Simulation summary

* TaNa3Se2S2 (space group Fmm2, No. 42): r²SCAN mean electronic relative permittivity 3.447, long-wavelength refractive index (mean over directions) 1.857
* silver copper gallium oxide (AgCuGa2O4) (space group P-6m2, No. 187), under biaxial strain of -3.6% in the (0001) plane, other dimensions fixed: PET-OMat-S (machine-learned potential) (remark: without LO-TO splitting) highest zone-center phonon frequency 742 cm-1
* lanthanum titanium oxide (LaTiO) (space group P4/nmm, No. 129): HSE06 lowest optical phonon at the zone centre (negative if imaginary) 95.38 cm⁻¹
* BN (space group Fmm2, No. 42): HSE06 calculated smallest direct gap 5.920 eV; vs experimental value: BN (hexagonal (layered), P63/mmc): smallest direct gap 6.42 eV (film, 300 K, photocurrent excitation spectroscopy)